crystal & symmetry & case & theory & result & measured \\
\hline
orthorhombic Pb$_{2}$SbNbO$_{6}$ & Pmm2 & - & DFT-PBEsol & cell length a 3.903 Å; unit-cell parameter b 5.976 Å; c-axis length 7.002 Å; calculated density 7.372 g/cm3; nearest-neighbor distance averaged over all atoms 2.038 Å & - \\
orthorhombic Fe$_{7}$Pt$_{8}$Ni & Cmmm & -2% biaxial strain in the (001) plane & DFT-PBEsol & cell length a 10.53 Å; unit-cell parameter b 14.50 Å; c-axis length 2.723 Å; calculated density 16.06 g/cm3; nearest-neighbor distance averaged over all atoms 2.617 Å; minimum distance from Pt to its nearest neighbors 2.613 Å & - \\
monoclinic Cu$_{2}$NCl & C2 & - & DFT-PBEsol & cell length a 4.355 Å; unit-cell parameter b 4.356 Å; c-axis length 5.975 Å; calculated density 5.172 g/cm3; nearest-neighbor distance averaged over all atoms 2.029 Å; lattice angle β of the conventional cell 90.35 ° & - \\
Au5Sn & R32 & -1.5% biaxial strain in the (0001) plane & DFT-PBE & cell length a 5.085 Å; c-axis length 15.00 Å; calculated density 16.36 g/cm3; nearest-neighbor distance averaged over all atoms 2.917 Å; minimum distance from Sn to its nearest neighbors 2.937 Å; longest Sn–X distance (X = first-shell neighbor) 3.027 Å & unstrained Au5Sn (ζ', hcp, R32): density 17.08 g/cm³; unstrained Au5Sn (R32): a = 5.092, c = 14.333 Å (diffraction) \\
monoclinic SnGe$_{2}$Si$_{3}$N$_{8}$ & Pm & -2% uniaxial strain along [010] & DFT-PBE & cell length a 7.884 Å; unit-cell parameter b 3.006 Å; c-axis length 8.011 Å; calculated density 4.552 g/cm3; nearest-neighbor distance averaged over all atoms 1.787 Å; minimum distance from Sn to its nearest neighbors 1.972 Å & - \\
tetragonal La$_{2}$RuAlO$_{6}$ & P4/mmm & - & DFT-PBEsol & cell length a 3.853 Å; c-axis length 7.693 Å; calculated density 7.298 g/cm3; nearest-neighbor distance averaged over all atoms 2.057 Å; minimum distance from Ru to its nearest neighbors 1.926 Å; longest Ru–X distance (X = first-shell neighbor) 2.005 Å & - \\
rhombohedral LiNbSe$_{3}$ & R-3c & - & DFT (r2SCAN) & cell length a 6.768 Å; c-axis length 17.09 Å; calculated density 4.948 g/cm3; nearest-neighbor distance averaged over all atoms 2.533 Å & - \\
tetragonal BaPbZr$_{2}$O$_{6}$ & P4/mmm & -3% uniaxial strain along [110] & DFT (LDA) & cell length a 4.106 Å; c-axis length 8.310 Å; calculated density 7.392 g/cm3; nearest-neighbor distance averaged over all atoms 2.215 Å; minimum distance from Zr to its nearest neighbors 2.053 Å; longest Zr–X distance (X = first-shell neighbor) 2.099 Å & - \\